Compound, Space group, System, Functional, Remark, Top optical phonon [cm⁻¹], experiment
iron triantimonide, "Im-3, no. 204", -, r2SCAN meta-GGA, without LO-TO splitting, 268, -
KCo2In9, P6/mmm, at 0.5 GPa, PET-MAD-S 1.6 (machine-learned potential), without LO-TO splitting, 268, -
CaMgZn4As4, "P2/m, no. 10", "under biaxial strain of -3.6% in the (001) plane, other dimensions fixed", PET-OMAD-S (machine-learned potential), without LO-TO splitting, 266, -
cuprous aluminate, "P4/mmm, no. 123", -, PBE+D3(BJ), without LO-TO splitting, 828, "CuAlO2 (rhombohedral delafossite, R-3m): highest zone-centre phonon = 767.2 cm⁻¹ (Raman spectroscopy)"
TiTa3O8, "P4/mmm, no. 123", -, MACE-MPA-0 (machine-learned potential), without LO-TO splitting, 585, -
CuPt-ordered GaAlAs2, "R3m, no. 160", -, PET-MAD-S 1.6 (machine-learned potential), without LO-TO splitting, 362, -
Ge3Si, "P63mc, no. 186", -, PET-MAD-S 1.6 (machine-learned potential), without LO-TO splitting, 392, -
In2AlAs3, "Imm2, no. 44", -, PET-OMat-S (machine-learned potential), without LO-TO splitting, 327, -
Cu4ICl3, "P-43m, no. 215", -, GFN1-xTB (tight binding), without LO-TO splitting, 238, -
InCu7O4, P2/m, -, MACE-MPA-0 (machine-learned potential), without LO-TO splitting, 590, -
tungsten dioxide, "P21/c, no. 14", same cell size and shape as TiO2, SevenNet-0 (machine-learned potential), doubtful: this method may have relaxed the cell to another structure than the given one; without LO-TO splitting, 591, -
Sc2O3, R-3c, "+2% uniaxial strain along [0001], other dimensions held", DFT (PBEsol), without LO-TO splitting, 625, "unstrained Sc2O3 (Ia-3): highest zone-centre phonon = 669 cm⁻¹ (powder, Raman)"
GeSi3, "R3m, no. 160", -, PET-OMat-S (machine-learned potential), without LO-TO splitting, 485, "Si0.75Ge0.25 (diamond-type random alloy, Fd-3m): highest zone-centre phonon = 502 cm⁻¹ (film, 300 K, Raman scattering)"
Sr2ScNbO6, "P4/mmm, no. 123", -, SevenNet-0 (machine-learned potential), without LO-TO splitting, 757, -
WMo2, Fmmm, "+1.5% biaxial strain in the (001) plane, other dimensions held", SevenNet-l3i5 (machine-learned potential), without LO-TO splitting, 208, -
Pb4SSe2Te, Pmm2, -, MACE-MPA-0 (machine-learned potential), without LO-TO splitting, 185, -